At the PBEsol+SOC level, rock-salt BaSe (space group Fm-3m) (-1.5% uniaxial strain along [110]) shows a hole effective mass m_h* harmonically averaged over directions of 0.445 m0.
At the DFT (PBEsol) level, α-Ti (space group P63/mmc) (-2.4% biaxial strain in the (0001) plane, other dimensions held) shows a product of resistivity and electron mean free path along the c direction of 9.317 10⁻¹⁶ Ω m² and a half-trace of the in-plane stress tensor (compression negative) of -7.215 GPa.
At the r2SCAN meta-GGA level, ordered Hf0.25Zr0.75N (space group P4/mmm) shows a heat of formation of -1.93 eV/atom.
At the PET-OMAD-S (machine-learned potential) level, InP (biaxially strained by -1.5% in the (111) plane) shows a cell volume per atom of 24.9 Å3/atom. Measurements on unstrained InP (F-43m) find a volume of 25.41 Å³/atom (diffraction).
According to PET-OMAD-S (machine-learned potential), Mg2TiSnO6 (space group R3) has a bulk elastic modulus of 154 GPa.
According to r2SCAN meta-GGA, TiN (-2.4% uniaxial strain parallel to [110]) has an electronic DOS in a window of about ±0.2 eV centered on the Fermi energy of 0.402 states/eV per atom, a mean magnitude of the group velocity on the Fermi surface of 7.292 10⁵ m/s, a polarization-averaged intraband plasma energy of 7.934 eV, a directionally averaged resistivity–mean free path product of 5.969 10⁻¹⁶ Ω m², an energy relative to the unstrained structure of 8.289 meV/atom and an applied uniaxial stress (σ > 0 for tension) of -11.99 GPa. In the lab, unstrained TiN (Fm-3m) shows a plasma energy of 7 eV.
At the PBE0@PBE level, B1 CaS (ε = +2% along [001], all other strain components zero) shows a calculated VBM–CBM gap of 4.23 eV. In the lab, unstrained CaS (Fm-3m) shows a band gap of 4.41 eV.
At the HSE06 hybrid DFT level, rutile MgF2 (space group P42/mnm) (-1% uniaxial strain along [001]) shows a calculated smallest direct gap of 9.382 eV. In the lab, unstrained MgF2 (P42/mnm) shows a band gap of 12.0 eV.